First-principles data

Nb3W3Mo2 in Cmm2, under uniaxial strain of +1% in the [100] direction / DFT (r2SCAN) / electronic DOS in a window of about ±0.2 eV centered on the Fermi energy 0.561 states/eV per atom / strain-induced change in total energy 1.626 meV/atom / σ (uniaxial, tension positive) 3.258 GPa
GeO2 in Fm-3m / HSE12 / theoretical smallest valence-to-conduction band gap at the same k-point 3.591 eV; vs experiment: GeO2 (rutile, P42/mnm): band gap 4.68 eV (10 K, optical absorption)
Rb4TaNb3N8 in P-4 / SevenNet-l3i5 (machine-learned potential) / ΔEf -0.83 eV atom⁻¹
AlAuB4 in P6/mmm / hybrid DFT (HSE06) / ΔEf 0.26 eV atom⁻¹
K2Li2HfS4 in C2/m / AM05 (remark: doubtful) / directionally averaged hole effective mass (harmonic mean) 0.710 m₀
Ti5In3 in Cmmm / rMS-RPBEl / electronic DOS in a window of about ±0.2 eV centered on the Fermi energy 1.193 states/eV per atom
N2Se3O in Cc / SOGGA11 / theoretical electronic band gap 1.71 eV
MgSc2HfO in P4/mmm / DFT (r2SCAN) (remark: doubtful) / unit cell dimension c 4.403 Å / mean Hf-site bond distance (CN = 2) 2.202 Å
Ba3SrZn3F14 in P31m / PBEsol+D3 / theoretical smallest valence-to-conduction band gap at the same k-point 5.219 eV
ordered inverse spinel Zn2TiO4, +1.5% equibiaxial strain in (001) / DFT (r2SCAN) / V/N 10.9 Å³/atom; vs experiment: unstrained Zn2TiO4 (P4322): volume 10.81 Å³/atom (diffraction)
scheelite-type KTcO4 in I41/a, +0.8% equibiaxial strain in (001) / hybrid DFT (HSE06) / theoretical electronic band gap 4.79 eV
In2Al4P3Bi3 in P3m1 / DFT-PBEsol / ΔEf -0.07 eV atom⁻¹